DFT results

| Formula | Symmetry | System | Method | Remark | Result | experimental value |
|---|---|---|---|---|---|---|
| HfGe2SiO8 | C2/m | - | HSE | - | computed energy band gap 4.4 eV | - |
| tetragonal BrClRb2 | P4/mmm, tetragonal | +3% biaxial strain parallel to (001) | GW (G₀W₀@PBE) | - | computed energy band gap 6.4 eV | - |
| SiGe | R-3m | +1% uniaxial strain along [0001] | HSE06@PBE | - | computed energy band gap 0.9 eV | Si0.5Ge0.5 (alloy, amorphous): optical gap = 1.45 eV (film, hydrogenated a-Si,Ge:H, about 50 at.% Ge, glow discharge, Tauc plot) |
| tetragonal CdTe5Zn4 | I-4m2, tetragonal | pressure: 4 GPa | GGA-PBEsol | - | lattice parameter a 4.242 Å; cell parameter along the c axis 30.20 Å; density 6.186 g/cm³; mean nearest-neighbour (NN) spacing 2.588 Å; shortest bond length from Te to its first coordination sphere 2.570 Å; largest Te–ligand distance in the first coordination shell 2.726 Å | - |
| tetragonal STl | I4/mcm, tetragonal | pressure: 4 GPa | r²SCAN | - | volume 24 Å³ per atom | STl (I4/mcm) at ambient pressure: volume = 25.76 Å³/atom (diffraction) |
| monoclinic GeN2OSi | Cc, monoclinic | - | BLYP | - | volume 14 Å³ per atom | - |
| hexagonal AsMn2Sb | P-6m2, hexagonal | - | GGA-PBEsol | - | density 7.542 g/cm³; mean nearest-neighbour (NN) spacing 2.541 Å; lattice parameter a 3.744 Å; cell parameter along the c axis 5.560 Å; Sb-site bond length averaged over the 6 nearest neighbours 2.633 Å | - |
| tetragonal AsBa2O6Ta | P4/mmm, tetragonal | - | DFT-LDA | - | computed energy band gap 0.0 eV | - |
| rhombohedral MoNb3O6 | R3, rhombohedral | - | GGA-PBEsol | - | volume 11 Å³ per atom | - |
| Y3NiAlS7 | P63 | - | LDA+U | not the ground state; doubtful | magnetic moment 0.2 μB per atom | - |
| cubic BaO3Sn | Pm-3m, cubic | at the lattice parameters of SrSnO3 | GGA-PBEsol | without LO-TO splitting | top zone-centre optical mode 685 cm-1 | BaO3Sn (cubic perovskite, Pm-3m): highest zone-centre phonon = 723 cm⁻¹ (single crystal, LO3 mode, flux-grown, far-IR spectroscopy) |
| trigonal Ga8SSe7 | P3m1, trigonal | - | PBE+D3(BJ) | - | density 4.922 g/cm³; mean nearest-neighbour (NN) spacing 2.450 Å; lattice parameter a 3.756 Å; cell parameter along the c axis 31.56 Å; Ga-site bond length averaged over the 4 nearest neighbours 2.457 Å | - |
| ZrSiC2 | P3m1 | -2% biaxial strain in the (0001) plane | MACE-MPA-0 (machine-learned potential) | - | energy difference ΔE with respect to the unstrained lattice 9.492 meV atom⁻¹; mean in-plane stress (negative in compression) -5.903 GPa | - |
| orthorhombic B4Cr3Ga | Pmmm, orthorhombic | +1.2% biaxial strain parallel to (001) | PBE+rVV10L | - | computed energy band gap 0.0 eV | - |
| monoclinic GaIn3Se4 | Cm, monoclinic | - | r²SCAN+D3(BJ)-ATM | - | ΔHf -0.7 eV/atom | - |
| trigonal C5Si3Ti2 | P3m1, trigonal | - | PET-OMat-S (machine-learned potential) | - | ΔHf -0.2 eV/atom | - |